DFT results

α-SSn; DFT-PBEsol (remark: doubtful: it relaxed to a cell whose proportions differ from the given one's by over 8%); compression modulus: 38 GPa; vs measured: bulk modulus 36.6 GPa (synchrotron powder XRD under pressure)
Ga3AlN4 (I-42m); CHGNet 0.3.0 (machine-learned potential); V/N: 11.4 Å^3/atom
monoclinic BiLaNa$_2$Se$_4$ (P2/m, monoclinic); DFT (LDA) (remark: doubtful: it includes the strain energy of another functional's geometry); ΔE$_f$: -1.20 eV atom⁻¹
InGa3P2Sb2 (Pm), -4.5% uniaxial strain along [100]; DFT-PBEsol; V/N: 24.6 Å^3/atom
VIr2Rh (P4/mmm), -2% biaxial strain in the (110) plane; DFT-PBEsol; lowest ω$_{opt}$(Γ) (< 0 if imaginary): 116.7 cm^-1
orthorhombic AlNi$_5$ (Cmmm, orthorhombic); AM05; net magnetic moment μ: 0.21 μB per atom
orthorhombic CdI$_4$Na$_2$ (Cmmm, orthorhombic); DFT-PBEsol; V/N: 36.0 Å^3/atom
RbHCl2 (I4/mcm); r2SCAN+D4; static dielectric constant κ: 7.5
Ga2ScAsS3 (Cm); DFT (r2SCAN); ΔE$_f$: -1.01 eV atom⁻¹
monoclinic Ge$_3$Mg$_2$O$_8$ (C2/m, monoclinic); OFR2; V/N: 10.4 Å^3/atom
LiNbO3-type O$_3$TiZn (R3c, rhombohedral), -4.5% uniaxial strain parallel to [0001]; r2SCAN+D3(BJ)-ATM; strain-induced change in total energy: 14.29 meV atom⁻¹; uniaxial tensile stress (negative in compression): -9.948 GPa
tetragonal AgCuFrPo$_2$ (I$\bar{4}$m2, tetragonal); OFR2; ΔE$_f$: -0.25 eV atom⁻¹